Crystal, Space group, Case, Theory, Remark, E_vac − EF [eV], observed
(201)-oriented cubic NiAl surface, Pm-3m, "Al-terminated (100) vicinal, no reconstruction, lowest-energy step termination at mid-range μ in PBEsol, lowest CN = 8 (Al), Al step excess of −0.5 atoms per period over bulk and terrace contributions", r2SCAN+rVV10 on rescaled PBEsol geometries, not checked against measurements, 4.4, "NiAl (Pm-3m): work function 4.8 eV (single crystal, (110) face)"
Cr-substituted Ta(110) with 25% Cr in the first atomic layer, -, -, RPBE, the added element's arrangement is assumed, 4.4, -
(110)-oriented monoclinic CuAl surface, C2/m, "outer planes as cut: Al/Cu/Al/Cu at depths of 0.0/0.5/0.8/1.0 Å, axes: 12.1 × 4.1 × 6.9 Å", RPBE//rev-vdW-DF2, not checked against measurements, 4.3, -
Mo3Si, Pm-3n, "(110) surface, outer planes as cut: Mo2/Mo2/Si2/Mo2 at depths of 0.0/0.9/1.7/2.6 Å", r2SCAN+rVV10//rev-vdW-DF2, not checked against measurements, 4.7, -